Simulation summary

r²SCAN+D3(BJ) run on Na₂HfI₆ (space group #148) finished: unit-cell parameter a = 7.610 Å, c-axis lattice parameter = 20.31 Å, theoretical density = 4.822 g/cm^3, average nearest-neighbor distance = 2.924 Å
DFT (r2SCAN) run on HfZr₄ (space group #71) finished: unit-cell parameter a = 3.134 Å, b lattice parameter = 5.076 Å, c-axis lattice parameter = 14.40 Å, theoretical density = 7.876 g/cm^3, average nearest-neighbor distance = 2.957 Å, shortest bond length from Zr to its first coordination sphere = 2.889 Å
DFT (r2SCAN) run on C49 hafnium disilicide (space group #63), +1.5% (010) biaxial strain finished: unit-cell parameter a = 3.711 Å, b lattice parameter = 14.42 Å, c-axis lattice parameter = 3.697 Å, theoretical density = 7.882 g/cm^3, average nearest-neighbor distance = 2.584 Å, shortest bond length from Hf to its first coordination sphere = 2.721 Å [experiment: HfSi2 (Cmcm): a = 3.677, b = 14.55, c = 3.649 Å (X-ray diffraction, on the paper's own axes); unstrained HfSi2 (orthorhombic, Cmcm): density = 8.03 g/cm³ (theoretical (X-ray) density)]
hybrid DFT (HSE06) run on InAlSb₂ (space group #160), +1.6% strain applied along the [11-20] axis finished: unit-cell parameter a = 4.494 Å, c-axis lattice parameter = 43.97 Å, theoretical density = 4.941 g/cm^3, average nearest-neighbor distance = 2.723 Å, shortest bond length from Sb to its first coordination sphere = 2.665 Å, distance from Sb to its farthest first-shell neighbor = 2.835 Å
DFT (r2SCAN) run on SrPd4Ag (space group F-43m) finished: unit-cell parameter a = 7.620 Å, theoretical density = 9.327 g/cm^3, average nearest-neighbor distance = 2.842 Å
hybrid DFT (HSE06) run on Li₃SbSe₃S (space group #8) finished: unit-cell parameter a = 8.308 Å, b lattice parameter = 8.337 Å, c-axis lattice parameter = 6.980 Å, theoretical density = 3.501 g/cm^3, average nearest-neighbor distance = 2.436 Å, lattice parameter β (conventional cell) = 126.1 °
DFT (r2SCAN) run on Y2AlN (space group C2/m) finished: unit-cell parameter a = 6.073 Å, b lattice parameter = 3.505 Å, c-axis lattice parameter = 7.842 Å, theoretical density = 4.505 g/cm^3, average nearest-neighbor distance = 2.618 Å, mean Al–neighbor distance (12 nearest neighbors) = 3.334 Å
hybrid DFT (HSE06) run on Sn6SiO8 (space group F-43m), at 7.5 GPa finished: unit-cell parameter a = 9.938 Å, theoretical density = 5.876 g/cm^3, average nearest-neighbor distance = 1.919 Å, shortest bond length from Si to its first coordination sphere = 1.623 Å, distance from Si to its farthest first-shell neighbor = 1.623 Å, volume strain εV = -12.20 %
hybrid DFT (HSE06) run on CsRb₃Tl₂In₂Te₄ (space group #6) finished: unit-cell parameter a = 6.599 Å, b lattice parameter = 4.811 Å, c-axis lattice parameter = 16.63 Å, theoretical density = 4.839 g/cm^3, average nearest-neighbor distance = 3.278 Å, lattice parameter β (conventional cell) = 90.14 °
DFT (r2SCAN) run on Ba₂Bi₂S₅ (space group #12) finished: unit-cell parameter a = 14.61 Å, b lattice parameter = 5.376 Å, c-axis lattice parameter = 8.506 Å, theoretical density = 5.185 g/cm^3, average nearest-neighbor distance = 2.859 Å, lattice parameter β (conventional cell) = 125.1 °
HSE06+D3 run on hexagonal gallium(II) sulfide finished: unit-cell parameter a = 3.584 Å, c-axis lattice parameter = 15.80 Å, theoretical density = 3.848 g/cm^3, average nearest-neighbor distance = 2.327 Å, shortest bond length from S to its first coordination sphere = 2.327 Å, distance from S to its farthest first-shell neighbor = 2.327 Å [experiment: a = 3.59, c = 15.49 Å (hexagonal, layered), density = 3.86 g/cm³ (298 K)]
r²SCAN+D3(BJ) run on Hf₂PtS₅Se (space group #156), +2% strain applied along the [1-100] axis finished: unit-cell parameter a = 3.667 Å, c-axis lattice parameter = 17.00 Å, theoretical density = 6.718 g/cm^3, average nearest-neighbor distance = 2.504 Å, shortest bond length from Se to its first coordination sphere = 2.651 Å, distance from Se to its farthest first-shell neighbor = 2.671 Å